First-principles data

compound & space group & case & method & remark & result & experiment \\
\hline
molybdenum rhenium sulfide (MoReS$_{4}$) & P$\bar{6}$m2, #187 & - & PBE+D3(BJ) & - & density 6.676 g/cm³; mean distance to the nearest neighbour 2.398 Å; lattice constant a 3.142 Å; lattice constant c 11.94 Å; mean distance from the S site to its 3 nearest neighbours 2.398 Å & - \\
CdBaSbF & P4/nmm, #129 & - & PET-MAD-S 1.6 (machine-learned potential) & - & volume 25.9 Å³ per atom & volume 25.53 Å³/atom (200 K, diffraction) \\
wurtzite MgTe & - & (0001) biaxial strain, ε$_{∥}$ = +1%, ε$_{⊥}$ = 0 & DFT-PBEsol & - & theoretical band gap 2.14 eV & unstrained MgTe (β, wurtzite, P63mc): band gap 3.49 eV (direct) \\
tantalum vanadium oxide (TaVO$_{5}$) & Pm, #6 & 6 GPa & DFT-r2SCAN & - & mean electron mass 1.35 electron masses & - \\
4H-SiC & P6$_{3}$mc, #186 & - & GW (G₀W₀@PBE) & - & theoretical smallest direct gap 4.275 eV & SiC (cubic, F-43m): smallest direct gap 6.0 eV (300 K) \\
SnCsClI$_{2}$ & Pmmm, #47 & -1.5% [010] uniaxial strain, lateral dimensions fixed & PBE+D3(BJ) & - & mean electron mass 0.84 electron masses & - \\
ordered Ge$_{0.75}$Si$_{0.25}$ & P6$_{3}$mc, #186 & - & GW (G₀W₀@PBE) & doubtful: the step to a band edge, which was taken from another method's bands, may not hold here & theoretical band gap 0.63 eV & - \\
GeBiSbS4 & - & sheet, +0.5% biaxial strain in its plane & HSE06@PBE & - & theoretical band gap 1.15 eV & - \\
rutile-type CoF$_{2}$ & - & biaxially strained by -2.4% in the (001) plane & PBEsol+U & - & net moment 0.00 μB per atom & - \\
vacancy-ordered double perovskite Cs2TeCl6 & Fm-3m & +2% biaxial strain in the (001) plane, other dimensions held & DFT-PBEsol & doubtful & hole mass (harmonic mean over directions) 2.606 m_e & - \\
calcium titanium tin oxide (Ca$_{3}$Ti$_{2}$SnO$_{9}$) & P4/mmm, #123 & cell parameters taken from Pb$_{3}$Ti$_{2}$SnO$_{9}$ & PBE0 & - & theoretical band gap 3.90 eV & - \\
Sr$_{2}$RbAsI$_{2}$ & P$\bar{6}$m2, #187 & - & DFT-r2SCAN & doubtful: it includes the strain energy of another functional's geometry & energy of formation -1.68 eV per atom & - \\
calcium bismuth tin oxide (CaBi$_{2}$SnO$_{6}$) & R$\bar{3}$, #148 & - & DFT-PBE & - & mean electron mass 0.57 electron masses & - \\
lutetium gallium aluminum oxide (LuGaAl$_{2}$O$_{6}$) & R3, #146 & - & RPBE & - & hole mass (harmonic mean over directions) 3.073 m_e & - \\
magnesium rhenium arsenide (MgReAs$_{2}$) & R3m, #160 & - & rev-vdW-DF2 & - & volume 23.6 Å³ per atom & - \\
orthorhombic Ba$_{2}$SiO$_{4}$ & Pnma, #62 & biaxially strained by +0.75% in the (010) plane & DFT-PBEsol & - & lattice constant a 7.513 Å; lattice constant b 5.720 Å; lattice constant c 10.27 Å; density 5.518 g/cm³; mean distance to the nearest neighbour 1.930 Å; shortest distance from Ba to its first shell of neighbours 2.615 Å & Ba2SiO4 (Pnma): a = 7.507, b = 5.811, c = 10.22 Å (powder XRD, on the paper's own axes); unstrained Ba2SiO4 (Pnma): density 5.4 g/cm³ \\
ordered W$_{0.5}$Mo$_{0.5}$S$_{1.5}$Se$_{0.5}$ & P3m1, #156 & - & GFN1-xTB (tight binding) & doubtful: it relaxed to a cell whose proportions differ from the given one's by over 8% & volume 17.7 Å³ per atom & - \\
Ti$_{5}$CN$_{4}$ & I4/m, #87 & biaxially strained by -0.8% in the (001) plane & GFN1-xTB (tight binding) & - & volume 9.3 Å³ per atom & - \\
barium titanium oxide (BaTiO$_{3}$) & I4/m, #87 & biaxially strained by +1% in the (001) plane & DFT-PBE & doubtful & mean electron mass 4.01 electron masses & unstrained BaTiO3 (phase not stated): electron mass 10 m_e (smallest effective mass, slightly oxygen-deficient) \\
ZrSi$_{2}$N$_{4}$ & R3m, #160 & - & DFT-HSE06 & - & theoretical smallest direct gap 3.334 eV & - \\
platinum zirconium tin selenide (PtZrSnSe$_{6}$) & - & 2D sheet, cell parameters taken from HfZrSnSe$_{6}$ & HSEsol & - & theoretical smallest direct gap 1.800 eV & - \\
ordered YTa$_{0.5}$Nb$_{0.5}$O$_{4}$ & Immm, #71 & 10 GPa & DFT-PBE & - & volume 12.8 Å³ per atom & - \\
delafossite LaCuO2 & R-3m & - & DFT-PBE & - & density 5.269 g/cm³; mean distance to the nearest neighbour 1.987 Å; lattice constant a 3.864 Å; lattice constant c 17.14 Å; mean distance from the Cu site to its 2 nearest neighbours 1.831 Å & a = 3.833, c = 17.092 Å (delafossite) \\
AlAsO$_{4}$ & P3$_{1}$21, #152 & under uniaxial strain of +0.8% in the [0001] direction & DFT-PBE & - & energy relative to the unstrained cell 0.179 meV/atom; uniaxial stress, positive in tension 0.573 GPa & - \\
ordered MoSe$_{1.5}$Te$_{0.5}$ & - & 2D sheet & HSE06@PBE & doubtful & ionization potential 5.04 eV & - \\
titanium tantalum niobium nitride (TiTaNbN$_{3}$) & C2/c, #15 & - & DFT-r2SCAN & - & theoretical band gap 0.00 eV & - \\
Sn4SSe6Te & Pm & - & PBE+D3(BJ) & - & energy of formation -0.33 eV per atom & - \\
lithium ruthenium iridium oxide (Li$_{4}$RuIrO$_{6}$) & C2, #5 & biaxially strained by +0.8% in the (010) plane & DFT-PBE & - & net moment 0.25 μB per atom & - \\
bismuth sulfide (Bi$_{2}$S$_{3}$) & - & 2D sheet & DFT (LDA) & - & energy of formation -0.35 eV per atom & - \\
1T-TiS$_{2}$ & - & (0001) biaxial strain, ε$_{∥}$ = +2%, ε$_{⊥}$ = 0 & rev-vdW-DF2 & without LO-TO splitting & top optical phonon 353 cm⁻¹ & - \\
Ti3SnSe8 & - & sheet, +1% biaxial strain in its plane & DFT-PBE & - & work function 5.38 eV & - \\
ZrSiC$_{2}$ & P3m1, #156 & under uniaxial strain of +1% in the [1$\bar{1}$00] direction & DFT-PBE & doubtful & static permittivity 22.6 & - \\